First-principles data

wurtzite ZnSe / PBEsol / computed band gap E_g: 1.3 eV; vs experiment: band gap 2.8 eV (wurtzite, 0 K, direct)
rhombohedral RbYS2 (space group R-3m, No. 166) / HSE06@PBE / computed band gap E_g: 3.3 eV; vs experiment: RbYS2 (R-3m): band gap 4.04 eV (doped, band edge in photoluminescence excitation)
rhombohedral AlBAs2 (space group R3m, No. 160), (0001)-plane biaxial strain: +0.8% / GLLB-SC / computed band gap E_g: 0.8 eV
Cr3Si-type V3Pt / PBE / computed band gap E_g: 0.0 eV; vs experiment: band gap 0 eV (A15, a metal, no gap)
delafossite CuAlO2 (space group R-3m) / GLLB-SC / computed band gap E_g: 3.4 eV
tetragonal Cs2ClF (space group P4/mmm, No. 123) / PBEsol / computed band gap E_g: 4.7 eV
tetragonal Sr2MoWO8 (space group I-4, No. 82) / PBE / computed band gap E_g: 3.9 eV
Si, P = 6 GPa / r²SCAN+rVV10 / computed band gap E_g: 0.6 eV; vs experiment: Si (diamond, Fd-3m) at ambient pressure: band gap 1.14 eV (298 K)
antiperovskite Sr3NSb, (111)-plane biaxial strain: +0.8% / HSE06 / computed band gap E_g: 0.9 eV; vs experiment: unstrained Sr3NSb (Pm-3m): band gap 1.15 eV (powder, diffuse reflectance)
wurtzite CdSe (space group P63mc, No. 186), P = 1.5 GPa / PBEsol / computed band gap E_g: 0.6 eV; vs experiment: CdSe (P63mc) at ambient pressure: band gap 1.8 eV (295 K)
cubic Mg4Se3S (space group Pm-3m, No. 221) / PBEsol / computed band gap E_g: 1.9 eV
rock-salt AgCl (space group Fm-3m) / GW (G0W0 from PBE) / computed band gap E_g: 2.1 eV; vs experiment: band gap 3.25 eV (indirect)